| compound | symmetry | case | experiment | theory | result |
|---|---|---|---|---|---|
| ordered HfSn$_{0.5}$Si$_{0.5}$O$_{4}$ | No. 119 | - | - | DFT-PBE | lowest Γ-point phonon frequency excluding acoustic modes (imaginary reported as negative) 30.03 1/cm; average high-frequency dielectric constant 4.308; long-wavelength refractive index n$_{∞}$ averaged over polarisation directions 2.076; signed birefringence (n$_{ε}$ − n$_{ω}$) 0.134 |
| CaTiO$_{3}$ (calcium titanium oxide) | No. 160 | - | - | DFT-PBEsol | electron effective mass m* 0.88 mₑ |
| AsBi$_{2}$In$_{2}$La | No. 187 | pressure: 1 GPa | - | DFT (LDA) | cell length a 4.829 Å; lattice parameter c 10.79 Å; theoretical density 6.568 g cm⁻³; avg. NN distance r$_{NN}$ 2.776 Å; average of the 3 shortest interatomic distances from the La site 2.788 Å |
| Al$_{7}$Au$_{13}$Fe$_{6}$ | No. 148 | - | - | DFT-PBE | magnetic moment 0.0 μB per atom |
| Co$_{12}$NbTa$_{2}$W | No. 139 | - | - | DFT-PBEsol | cell length a 7.170 Å; lattice parameter c 7.166 Å; theoretical density 12.13 g cm⁻³; avg. NN distance r$_{NN}$ 2.517 Å; min. Ta–1NN distance 2.535 Å; first-shell Ta bond distance (max.) 2.555 Å |
| ordered CdSe$_{0.5}$Te$_{0.5}$ | No. 160 | +1.2% biaxial strain parallel to (0001) | - | bond-order (force field) | lowest Γ-point phonon frequency excluding acoustic modes (imaginary reported as negative) 56.51 1/cm |
| wurtzite boron arsenide | No. 186 | -1.2% biaxial strain parallel to (0001) | - | GFN1-xTB (tight binding) | strain energy 5.064 meV atom⁻¹; mean in-plane normal stress in the tension-positive convention -5.317 GPa |
| AsRbSeZn$_{2}$ | No. 119 | - | - | DFT (LDA) | V/N 27 A^3/atom |
| CoCs$_{2}$F$_{6}$Na | No. 225 | ε_[111] = -1%, uniaxial | - | DFT-PBEsol | magnetic moment 0.4 μB per atom |
| ordered Sn$_{0.4}$Ge$_{0.6}$Se$_{0.4}$Te$_{0.6}$ | No. 8 | -3% biaxial strain parallel to (001) | - | PET-OMAD-S (machine-learned potential) | strain energy 10.16 meV atom⁻¹; mean in-plane normal stress in the tension-positive convention -1.390 GPa |
| VAl | P4/mmm | on the lattice of TiAl | - | DFT-PBE | near-Fermi-level density of states (DOS, window half-width ≈ 0.2 eV) 0.862 states/eV per atom; mean Fermi speed 3.178 10⁵ m/s; maximum local spin moment 0.002 μ_B |
| double perovskite Cs$_{2}$F$_{6}$InNa | - | - | - | PW91 | theoretical minimum direct band gap 5.167 eV |
| ordered Sn$_{0.375}$Ge$_{0.625}$ | No. 8 | - | - | GFN1-xTB (tight binding) | V/N 27 A^3/atom |
| rhombohedral GeSe | R3m | - | - | PET-OMAD-S (machine-learned potential) | lowest Γ-point phonon frequency excluding acoustic modes (imaginary reported as negative) 95.26 1/cm |
| wolframite-type nickel(II) tungstate | - | -2% biaxial strain parallel to (100) | - | PET-OMat-S (machine-learned potential) | strain energy 7.203 meV atom⁻¹; mean in-plane normal stress in the tension-positive convention -5.197 GPa |
| HgI (mercury(I) iodide) | No. 186 | - | HgI (I4/mmm): volume = 35.39 Å³/atom (diffraction) | r2SCAN+D3(BJ) | V/N 38 A^3/atom |